{"formula": "GaIn2La3", "sg": "P-3m1, #164", "xc": "HSE06 hybrid DFT", "remark": "without LO-TO splitting", "ω_max(Γ) [cm⁻¹]": 147}
{"formula": "Au2K2Te4Th", "sg": "C2/m, #12", "xc": "r2SCAN meta-GGA", "remark": "doubtful: the cell is unstable against strain in DFT", "Voigt–Reuss–Hill shear modulus [GPa]": 7.63, "Hill-averaged Young's modulus [GPa]": 19.74, "Poisson's ratio (Voigt–Reuss–Hill average)": 0.294, "speed of sound (longitudinal, polycrystalline) [km/s]": 2.006, "aggregate shear-wave velocity VS [km/s]": 1.084, "Debye temperature ΘD from the average sound velocity [K]": 110.6}
{"formula": "Ag2ZnSiS4", "sg": "Pc", "xc": "PET-OMAD-S+D3(BJ) (machine-learned potential)", "volume per atom [Å^3/atom]": 19.6}
{"formula": "MgCuAl", "sg": "Imma", "case": "at 10 GPa", "xc": "r²SCAN+D3(BJ)-ATM", "DOS within ~0.2 eV of EF [states/eV per atom]": 0.189}
{"formula": "MoC", "sg": "Cmcm", "case": "at 8 GPa", "xc": "r2SCAN meta-GGA", "length of lattice vector a [Å]": 3.004, "b [Å]": 9.602, "c-axis lattice parameter [Å]": 2.972, "density ρ [g/cm3]": 8.366, "mean nearest-neighbour (NN) spacing [Å]": 2.118, "minimum distance from Mo to its nearest neighbors [Å]": 2.118, "experimental value": "MoC (hexagonal) at ambient pressure: density = 8.78 g/cm³"}
{"formula": "BeMg3OP2", "sg": "P4/mmm, #123", "xc": "evGW0@r²SCAN", "computed E_gap [eV]": 1.30}
{"formula": "Ca2Cl2Te", "sg": "P-3m1, #164", "xc": "DFT (PBEsol)", "E_f [eV per atom]": -2.11}
{"formula": "mercury(II) cyanamide (HgCN2)", "sg": "R-3m, #166", "xc": "DFT (PBEsol)", "volume per atom [Å^3/atom]": 13.9, "experimental value": "HgCN2 (P21/c): volume = 15.25 Å³/atom (diffraction)"}
{"formula": "ZnAgAl2", "sg": "P4/mmm", "xc": "r2SCAN meta-GGA", "density ρ [g/cm3]": 5.892, "mean nearest-neighbour (NN) spacing [Å]": 2.809, "length of lattice vector a [Å]": 2.818, "c-axis lattice parameter [Å]": 8.066, "average Zn-site bond length (8 nearest neighbors) [Å]": 2.806}
{"formula": "CaCdGe", "sg": "P4/nmm, #129", "case": "in the CaMgGe lattice", "xc": "HSEsol", "remark": "without LO-TO splitting", "ω_max(Γ) [cm⁻¹]": 191}
{"formula": "Ti3Zn2Sn", "sg": "P4/mmm", "xc": "DFT (PBEsol)", "E_f [eV per atom]": -0.22}
{"formula": "BaPbCu4O6", "sg": "C2/m", "xc": "DFT (PBEsol)", "computed E_gap [eV]": 0.00}
{"formula": "BPd2", "sg": "Pnnm, #58", "xc": "BLYP", "E_f [eV per atom]": -0.22}
{"formula": "CrMo2W", "sg": "F-43m, #216", "xc": "r2SCAN meta-GGA", "remark": "without LO-TO splitting", "ω_max(Γ) [cm⁻¹]": 264}
{"formula": "Cl3CsLi2", "sg": "Immm, #71", "case": "in the Li2TlCl3 lattice", "xc": "PET-MAD-S 1.6 (machine-learned potential)", "frequency of the lowest Γ-point optical mode (negative values denote imaginary frequencies) [cm⁻¹]": 18.62}
{"formula": "Bi3CsMg4", "sg": "P4/mmm, #123", "xc": "MACE-MPA-0 (machine-learned potential)", "elastic constant C44 [GPa]": 9.87, "Poisson's ratio (Voigt–Reuss–Hill average)": 0.275, "speed of sound (longitudinal, polycrystalline) [km/s]": 2.632, "aggregate shear-wave velocity VS [km/s]": 1.467, "Debye temperature ΘD from the average sound velocity [K]": 149.2}